Computed values

We ran r2SCAN+D3(BJ) on strontium zinc oxide (SrZnO2) [Cmcm] (remark: doubtful: it includes the strain energy of another functional's geometry) and found that its ΔHf is -2.39 eV per atom.

When O12Sc6W [R-3] (-2% uniaxial strain along [1-100]) is calculated with MACE-MPA-0 (machine-learned potential), the E(ε) − E(0) is 2.622 meV/atom and the stress along the uniaxial loading direction (positive for tension) is -3.532 GPa.

When BrKO3 [P2_1/m] is calculated with DFT (PBEsol), the lowest ω_opt(Γ) (< 0 if imaginary) is 46.89 1/cm, the ε∞ (isotropic average) is 2.605 and the n∞ (orientational average) is 1.614. As measured, BrKO3 (trigonal, R3m) has a refractive index of 1.599 (at 589 nm, along c).

When Fe3SSe3 [R-3m] is calculated with HSE06 hybrid DFT, the theoretical energy band gap is 0.00 eV.

When tungsten thiotetrabromide (WSBr4) [P-1] (at 0.5 GPa) is calculated with DFT-LDA, the CBM effective mass is 3.16 m_e.

We ran SCAN0 on stannite Cu2CdSnS4 [I-42m] (+0.5% uniaxial strain along [110]) and found that its theoretical lowest direct band-gap energy E_dir is 2.005 eV. When unstrained Cu2CdSnS4 (stannite, I-42m) is measured, the band gap is 1.29 eV (direct).

We ran r2SCAN meta-GGA on Be2Mg3Se2Te3 [R3m] (+1% biaxial strain in the (0001) plane) and found that its mean atomic volume is 26.8 Å3/atom.

When Cu7MgS5Se3 [P3m1] is calculated with SevenNet-0 (machine-learned potential), the Voigt–Reuss–Hill shear modulus is 12.82 GPa, the isotropic Young's modulus in the Voigt–Reuss–Hill (VRH) scheme is 36.33 GPa, the C11 is 90.42 GPa, the C12 is 65.89 GPa, the C13 is 59.47 GPa and the C33 is 105.7 GPa.

When an isolated sheet of arsenic selenide (As2Se3) (+2.4% biaxial strain in its plane) is calculated with DFT (PBEsol), the ionisation energy is 5.31 eV.

When Mn4Co3Ni [Amm2] (on the lattice of Ti4Co3Ni) is calculated with r2SCAN meta-GGA, the average DOS within approximately ±0.2 eV of the Fermi level is 0.341 states/eV per atom, the near-EF spin polarization is -3.55 % and the maximum local spin moment is 3.747 μB.

When Ag6AlMg5 [Immm] (on the lattice of Mg5Ag6In) is calculated with r2SCAN meta-GGA, the average DOS within approximately ±0.4 eV of the Fermi level is 0.260 states/eV per atom, the Voigt–Reuss–Hill shear modulus is 28.39 GPa, the isotropic Young's modulus in the Voigt–Reuss–Hill (VRH) scheme is 74.18 GPa, the Poisson's ratio (Voigt–Reuss–Hill average) is 0.306, the longitudinal sound velocity vl (polycrystalline) is 4.105 km/s and the vt (polycrystal) is 2.168 km/s.

When Mn3Se4 [P6_3/m] is calculated with PBEsol+DMFT, the largest local d moment surviving at long times in the paramagnet is 3.189 μB and the largest instantaneous d-shell magnetic moment is 3.449 μB.

We ran r2SCAN meta-GGA on AuCa2IO2 [R-3m] and found that its ΔHf is -2.14 eV per atom.

When AgH5Mg2 [Cmcm] is calculated with PET-MAD-S 1.6 (machine-learned potential), the ΔHf is 0.00 eV per atom.

When C5HfTi3W [R3m] is calculated with vdW-DF-C09, the ΔHf is -0.84 eV per atom.

When Ag3GaTe4 [I-42m] is calculated with DFT (PBEsol), the theoretical energy band gap is 0.00 eV.

When Au6HfMn [C2/m] (+3.6% uniaxial strain along [010]) is calculated with DFT (PBEsol), the largest Hf–ligand distance in the first coordination shell is 2.975 Å and the mean transverse strain ε_trans is -1.425 %.

We ran r2SCAN+rVV10 on GeNiTe2 [P4/nmm] and found that its mean atomic volume is 25.1 Å3/atom.

We ran PBEsol+DMFT on χ-Co3W (-1.2% biaxial strain in the (0001) plane) and found that its theoretical energy band gap is 0.00 eV.

When rock-salt indium(III) arsenide [Fm-3m] (at 4 GPa) is calculated with BLYP, the mean atomic volume is 24.2 Å3/atom. In experiments on InAs (F-43m) at ambient pressure, the volume is 27.79 Å³/atom (diffraction).

We ran DFT (PBEsol) on Zr2PtIr3Si4 [P-4m2] and found that its lowest ω_opt(Γ) (< 0 if imaginary) is 63.76 1/cm.

When SrMg4O5 [C2/m] (+4.5% biaxial strain in the (001) plane, other dimensions held) is calculated with r2SCAN meta-GGA, the average distance from each atom to its closest neighbor is 2.119 Å, the d_min(Sr–first shell) is 2.484 Å and the largest Sr–ligand distance in the first coordination shell is 2.607 Å.

When Pu4As3P [Pm-3m] (+1.5% biaxial strain in the (001) plane) is calculated with DFT (PBEsol), the magnetic moment per atom is 2.49 μB per atom.

We ran DFT (PBEsol) on GaRhZn2 [P2_1/m] (-1% biaxial strain in the (001) plane) and found that its average DOS within approximately ±0.2 eV of the Fermi level is 0.385 states/eV per atom, its E(ε) − E(0) is 2.480 meV/atom and its average in-plane normal stress (+ tensile, − compressive) is -2.573 GPa.

When Ga2Sb2Se3Te3 [P2/m] is calculated with optB88-vdW, the average DOS within approximately ±0.2 eV of the Fermi level is 0.352 states/eV per atom.

We ran SCAN on N4S3SeSr10 [P1] and found that its CBM effective mass is 0.31 m_e.

When HP1-silicon disulfide is calculated with rev-vdW-DF2, the theoretical energy band gap is 2.88 eV.

We ran OFR2 on Sr3NbFe2O9 [P-3m1] and found that its ΔHf is -2.50 eV per atom.

We ran MACE-MPA-0 (machine-learned potential) on TaMoCo [P3m1] and found that its ΔHf is 0.26 eV per atom.

We ran r2SCAN meta-GGA on Sc4BP2 [I4/mmm] and found that its mean atomic volume is 18.8 Å3/atom.

When Ag5ClTe2 [C2/m] is calculated with HSE06 hybrid DFT, the average of the 5 shortest interatomic distances from the Te site is 2.759 Å.

We ran PBEsol+D3(BJ) on Mg2Si [Fm-3m] (remark: doubtful: differences from other cells or methods may come from unequal k-meshes, smearings or other settings) and found that its lowest ω_opt(Γ) (< 0 if imaginary) is 289.2 1/cm.